Computed values

Formula	Symmetry	Case	experiment	Theory	Remark	Calculated energy band gap [eV]
ordered Na$_{0.5}$Li$_{0.5}$BeP	P-3m1, no. 164	-	-	vdW-DF2	-	1.78
barium hexafluorozirconate (BaZrF$_6$)	Cmme, no. 67	(001) plane strained biaxially by +1.5%	-	GW (G0W0 from HSE06)	-	11.06
ZrPdAl	P63/mmc	-	-	DFT-HSE06	-	0.00
Rb2TaSBr5	I4mm	-	-	TASK	-	2.64
Ga4SiO8	C2/m	-	-	DFT-HSE06	-	4.59
InAl5P3Bi3	P3m1	-	-	HISS	-	0.00
H$_2$InBr$_5$	P1, no. 1	in the unit cell of H$_2$GaBr$_5$	-	rev-vdW-DF2	-	2.60
Sr$_2$LuSbO$_6$	C2/m, no. 12	-	-	DFT-PBEsol	-	3.51
potassium lithium lanthanum phosphide KLi$_2$LaP$_2$	P-3m1, no. 164	-	-	GW (G0W0 from PBE)	-	1.60
SrTaP$_2$O$_8$	C2/m, no. 12	(001) plane strained biaxially by +1%	-	DFT-HSE06	-	0.00
LiTeO3F	C2/m	-	-	PBEsol0	-	4.89
zirconium niobium titanium silicide ZrNbTi$_2$Si$_4$	Pm, no. 6	-	-	DFT-HSE06	-	0.00
Ti$_2$ZrAl$_6$ intermetallic	P6/mmm, no. 191	-	-	DFT-HSE06	-	0.00
Hf2CrN	P63/mmc	-	-	r²SCAN+rVV10	not the ground state	0.00
TiSiC$_2$	P-4m2, no. 115	+2% [001] uniaxial strain, lateral dimensions fixed	-	HSE12s	-	0.96
cadmium metastannate (CdSnO$_3$)	R3c, no. 161	-	CdSnO3 (Pnma): band gap = 3.0 eV (powder)	DFT-HSE06	-	2.47
calcium magnesium gallium nitride CaMg$_2$Ga$_2$N$_4$	Cm, no. 8	-	-	DD-PBE0+SOC	-	3.04
titanium cobalt silicide TiCoSi	P-62m, no. 189	ε_[11-20] = -1.2%, uniaxial	-	DFT-r2SCAN	-	0.00
InGa3SbAs3	Amm2	-	-	TPSSh	-	0.51
cubic cadmium sulphide	F-43m, no. 216	-	band gap = 2.42 eV (sphalerite, 298 K)	DD-PBE0	-	2.10
magnesium zinc oxide MgZn$_6$O$_7$	R3m, no. 160	-	-	r²SCAN+D3(BJ)	-	1.33
rubidium rhodium oxide RbRhO$_2$	R-3m, no. 166	-	-	DFT (LDA)	-	1.17
Ta2Nb2GeSi	P4mm	-	-	HSEsol	-	0.00
tetragonal Rb2ZnGeS4	#121	-	-	DD-RSH-CAM	-	4.91